MnFe5CoNi5 (space group No. 99) by PBEsol+DMFT -> maximum long-time d-shell magnetic moment in the paramagnetic phase 2.056 μB, maximum instantaneous local moment of a d shell 2.491 μB
La4YGa5(1 1 0) surface (space group No. 123), 10.3-Å-thick slab by r2SCAN+SOC -> surface energy per unit area 0.92 J m-2
SnPbSi4Ge6 (space group No. 5) by PBEsol -> formation energy 0.10 eV per atom
ScAlGe, (100) surface slab, about 8 Å thick, orientation given in the ordered crystal's axes, with gallium in place of the outermost aluminum by LDA -> density of states N(E) averaged over approximately E_F ± 0.2 eV 0.527 states/eV per atom
Al8PAs3Sb4 (space group No. 160), tin dopant on an antimony site (site 1 of 4), 25% Sn doping by B3PW91 (remark: doubtful) -> total spin moment m_s of the cell 0.000 μB, max. atomic spin moment m_s 0.000 μB
PtBiSe (space group No. 198), antimony dopant on a bismuth site, substitution level 1/8 by HSE06 -> density of states N(E) averaged over approximately E_F ± 0.4 eV 0.356 states/eV per atom
CsKPt2O4(0 1 0) surface (space group No. 38), 12.7-Å-thick slab by optPBE-vdW -> work function Φ 3.72 eV
Cd2HgTe3(1 0 0) surface (space group No. 31), 9.2-Å-thick slab by mBEEF -> electron affinity χ 4.21 eV
4H-carborundum, manganese dopant on a silicon site (site 2 of 2), substitution level 1/16 by r²SCAN -> total spin moment m_s of the cell 3 μB, max. atomic spin moment m_s 3.056 μB
Ba2BiTaO6 (space group R-3), Gd substituting for Ba, 1 in 8 by B3LYP -> calculated largest eigenvalue gap in the neighborhood of the Fermi level 2.110 eV, calculated energy of the lowest unoccupied state relative to the highest occupied state 1.553 eV, total spin moment m_s of the cell 8 μB, max. atomic spin moment m_s 6.879 μB [expt.: Ba2BiTaO6 (R-3): band gap = 3.2 eV (film, 40 nm, optical absorption)]
CaMg2Co9 (space group No. 12), zinc dopant on a magnesium site, substitution level 1/6 by PBEsol -> density of states N(E) averaged over approximately E_F ± 0.4 eV 1.189 states/eV per atom, spin polarization near the Fermi level -64.82 %, total spin moment m_s of the cell 39.85 μB, max. atomic spin moment m_s 1.687 μB
Pt2Pd8Bi(1 0 0) surface (space group No. 12), 6.9-Å-thick slab by HSE06 -> calculated band gap 0.00 eV